DFT results

With vdW-DF3-opt2, we obtain for tetragonal ordered Hf<sub>0.75</sub>Zr<sub>0.25</sub>IrSb [P-42m, #111] a ΔE<sub>f</sub> of -0.61 eV atom⁻¹. Calculations on the orthorhombic KLiO (010) surface [Cmce, #64] (thickness t = 9.5 Å) with DFT (PBEsol) yield an electron affinity (EA) of 2.07 eV. With DFT (r2SCAN), we obtain for a (100)-oriented slab of Pt<sub>8</sub>Al (approx. thickness: 8 Å, orientation: {110} (parent cubic basis), substitution: Pd for outermost Pt) a near-Fermi-level density of states (DOS, window half-width ≈ 0.2 eV) of 1.186 states/eV per atom. Measurements on YInO3 (P63cm) find a band gap of 3.8 eV (powder, diffuse reflectance edge). With hybrid DFT (HSE06), we obtain for YInO3 [P63cm] a computed largest E<sub>g</sub> near the Fermi energy of 3.566 eV and a computed HOMO-LUMO gap of 3.566 eV.